Computed values

- Zn3Pt [P4/mmm]: HISS (remark: without LO-TO splitting) highest optical phonon frequency at Γ 184 cm-1
- CaMgRa2Se4 [P2/m]: r2SCAN meta-GGA (remark: without LO-TO splitting) highest optical phonon frequency at Γ 213 cm-1
- CsSnF2Br [Cm], +1.5% uniaxial strain along [010], other dimensions held: DFT (PBEsol) (remark: without LO-TO splitting) highest optical phonon frequency at Γ 394 cm-1
- GaIn3Se3S [Cm], under 2 GPa pressure: rVV10 (remark: without LO-TO splitting) highest optical phonon frequency at Γ 275 cm-1
- PtZrSSe3 [Pm], using the TiPtSSe3 cell parameters: rVV10 (remark: without LO-TO splitting) highest optical phonon frequency at Γ 379 cm-1
- matlockite-type BaFCl [P4/nmm]: r2SCAN meta-GGA (remark: without LO-TO splitting) highest optical phonon frequency at Γ 284 cm-1
- V2PbSrO8 [P-3], using the SrGeV2O8 cell parameters: DFT (PBEsol) (remark: without LO-TO splitting) highest optical phonon frequency at Γ 991 cm-1
- CaF2 [Pnma]: PET-OMAD-S (machine-learned potential) (remark: without LO-TO splitting) highest optical phonon frequency at Γ 412 cm-1; vs experimental value: CaF2 (fluorite, Fm-3m): highest zone-centre phonon = 320 cm⁻¹ (Raman spectroscopy)
- RuHf2 [P4/mmm]: HSE06 hybrid DFT (remark: without LO-TO splitting) highest optical phonon frequency at Γ 209 cm-1
- AlFe4VSi2 [R-3m], biaxially strained by -2.25% in the (10-10) plane, cell otherwise fixed: HSE06 hybrid DFT (remark: without LO-TO splitting) highest optical phonon frequency at Γ 439 cm-1
- Ag2CaBaAs2 [P-3m1], biaxially strained by +2% in the (11-20) plane, cell otherwise fixed: PET-MAD-S 1.6 (machine-learned potential) (remark: without LO-TO splitting) highest optical phonon frequency at Γ 184 cm-1
- ZrAgKF6 [P312]: r2SCAN meta-GGA (remark: without LO-TO splitting) highest optical phonon frequency at Γ 565 cm-1
- CaInSnH [P3m1]: optB88-vdW (remark: without LO-TO splitting) highest optical phonon frequency at Γ 1141 cm-1
- TaNbS3Te [P3m1], using the NbVS3Te cell parameters: r2SCAN+D3(BJ) (remark: without LO-TO splitting) highest optical phonon frequency at Γ 392 cm-1
- Ag2Te2Se [C2/m]: HSE06 hybrid DFT (remark: without LO-TO splitting) highest optical phonon frequency at Γ 201 cm-1
- MgPd2Zn3 [P6/mmm]: PET-OMat-S (machine-learned potential) (remark: without LO-TO splitting) highest optical phonon frequency at Γ 271 cm-1
- Be2Sn2PAs3 [C2], +1.5% biaxial strain in the (001) plane: PET-OMAD-S (machine-learned potential) (remark: without LO-TO splitting) highest optical phonon frequency at Γ 539 cm-1
- Pt3NiTa6 [Amm2], -1.5% isotropic strain within the (100) plane: PET-OMat-S (machine-learned potential) (remark: without LO-TO splitting) highest optical phonon frequency at Γ 183 cm-1
- ordered Ga0.5Al0.5N [P4/nmm], [110]–[001] shear strain: +3%: r2SCAN meta-GGA (remark: without LO-TO splitting) highest optical phonon frequency at Γ 752 cm-1
- ε-Fe: vdW-DF-cx (remark: without LO-TO splitting) highest optical phonon frequency at Γ 341 cm-1
- HfTaNbRu3 [P4mm]: DFT (PBEsol) (remark: without LO-TO splitting) highest optical phonon frequency at Γ 213 cm-1
- K2TeSe3 [Cc], on the lattice of K2TeS3: r2SCAN meta-GGA (remark: without LO-TO splitting) highest optical phonon frequency at Γ 235 cm-1
- Pt2RbKCs2C4 [Cm], biaxially strained by -3% in the (010) plane, cell otherwise fixed: DFT (PBEsol) (remark: without LO-TO splitting) highest optical phonon frequency at Γ 1927 cm-1
- Al2B4N3P3 [C222]: DFT (PBEsol) (remark: without LO-TO splitting) highest optical phonon frequency at Γ 895 cm-1